Simulation summary

compound, space group, case, method, remark, result, experiment
Ga3AlN2As2, P-4m2, -, SevenNet-l3i5 (machine-learned potential), doubtful: it relaxed to a cell whose proportions differ from the given one's by over 8%, bulk modulus 89 GPa, -
Fe2P-type Pt2Ge, P-62m, +0.75% uniaxial strain along [1-100], optB86b-vdW, -, DOS within ~0.2 eV of E_F 0.224 states/eV per atom, -
In2Te3, -, "2D slab, on the lattice of Sb2Te3", HSE06 hybrid DFT, -, electron affinity χ 3.75 eV, -
NbTa3O10, Pm, -, DFT-LDA, -, electron band mass 0.54 m_0, -
In3CuCo, P3m1, -1% biaxial strain in the (11-20) plane, revPBE, -, DOS within ~0.2 eV of E_F 0.408 states/eV per atom, -
Pb2SbBr, P4/mmm, on the lattice of Pb2SbCl, GGA-PBE, -, DOS within ~0.2 eV of E_F 0.254 states/eV per atom, -
ThCN, C2/m, -, SevenNet-l3i5 (machine-learned potential), -, average volume per atom 17.0 Å³/atom, -
LiSbO2, P4mm, -, DFT-LDA, -, calculated band gap E_g 1.29 eV, -
GaLaSrO4, I4mm, +1.5% biaxial strain in the (110) plane, GW (G0W0@PBE), -, calculated band gap E_g 5.21 eV, -
InTl2SbS4, P-42c, -, PBE0, doubtful: it includes the strain energy of another functional's geometry, relative energy vs. I-42m ordering -0.115 meV atom⁻¹, -
RbCo2As2, I4/mmm, -, MS2, -, DOS within ~0.2 eV of E_F 0.338 states/eV per atom, -
fluorite-type SiO2, -, -, PBE+D2, -, "orientationally averaged electronic relative permittivity ε_r,∞ 4.456", "SiO2 (α-quartz, P3121): electronic permittivity 2.4"
wurtzite BN, -, +3% uniaxial strain along [11-20], non-SCC DFTB (tight binding), -, calculated band gap E_g 8.10 eV, "unstrained BN (hexagonal, P63/mmc): band gap 6.4 eV (approximate)"
CaH2GeO4, I-42d, at 3 GPa, r2SCAN meta-GGA, -, a-axis lattice constant 7.032 Å; lattice constant c 6.426 Å; density ρ 3.736 g/cm³; mean nearest-neighbor separation 1.422 Å; ΔV/V -2.818 %, -
CoSe, P63/mmc, at 8 GPa, GGA-PBEsol, -, softest optical mode frequency at q = 0 (negative if unstable) 117.4 1/cm, -
CrWTa2N2, P4mm, -, r2SCAN meta-GGA, -, ΔH_f -0.83 eV per atom, -
Al4P3As, R3m, +0.5% uniaxial strain along [11-20], PET-OMAD-S+D3(BJ) (machine-learned potential), -, energy relative to the unstrained structure 0.154 meV atom⁻¹; uniaxial tensile stress (negative in compression) 0.513 GPa, -
Pr3CdC, Pm-3m, -, SevenNet-l3i5 (machine-learned potential), -, bulk modulus 71 GPa, -
SrKBr3, P4/mbm, on the lattice of KSrCl3, PBE+D3+SOC, doubtful, harmonic mean of the directional hole effective masses 0.959 m_0, -
ZnS, F-43m, on the lattice of ZnSe, GGA-PBEsol, without LO-TO splitting, ω_max(Γ) 208 1/cm, unstrained ZnS (F-43m): highest zone-centre phonon 277 cm⁻¹ (Raman scattering at room temperature)
α-quartz GeO2, -, -, revPBE, -, ΔH_f -1.40 eV per atom, "formation enthalpy -550 kJ/mol, or -1.9 eV/atom (298 K, thermochemical tables)"
Sn4S5Se3, R3m, -0.8% biaxial strain in the (0001) plane, DFT-LDA, doubtful: the gap is so narrow that the bands may be inverted, electron band mass 0.29 m_0, -
Al2InNAs2, I-4m2, -, GGA-PBE, -, average volume per atom 19.6 Å³/atom, -
zinc-blende SiGe, F-43m, -2% uniaxial strain along [111], DFT-LDA, -, harmonic mean of the directional hole effective masses 0.145 m_0; energy relative to the unstrained structure 4.601 meV atom⁻¹; uniaxial tensile stress (negative in compression) -3.589 GPa, -
NiSi2, Fm-3m, -, PET-MAD-S 1.6 (machine-learned potential), -, bulk modulus 167 GPa, -
Ge, P43212, -, GGA-PBEsol, -, isotropic shear modulus μ (Hill approximation) 47.09 GPa; VRH-averaged elastic modulus E 112.0 GPa; ΔE (vs. P63/mmc phase) 90.57 meV atom⁻¹; isotropic Poisson ratio (VRH) 0.189; estimated Vickers hardness (empirical correlation) 7.110 GPa, "Ge (Fd-3m): shear modulus 54.8 GPa, Young's modulus 128 GPa, microindentation hardness 7.644 GPa; Ge (diamond, Fd-3m): Poisson's ratio 0.27 (300 K)"
PbPd2Lu2, P4/mbm, -, r2SCAN meta-GGA, -, DOS within ~0.2 eV of E_F 0.484 states/eV per atom, -
TiWSe2Te2, P3m1, -, PBE+D3(BJ), -, average volume per atom 22.5 Å³/atom, -
TiZrSr2O6, Amm2, -, GGA-PBEsol, -, calculated direct band gap 3.076 eV, -
AlCoAg, I4mm, +1.5% biaxial strain in the (001) plane, GGA-PBEsol, without LO-TO splitting, ω_max(Γ) 311 1/cm, -
ZrSSe, P3m1, -, GW (G0W0@PBE), -, calculated direct band gap 1.962 eV, -
Pb3GeSSe2Te, -, sheet, GLLB-SC, doubtful, electron band mass 0.16 m_0, -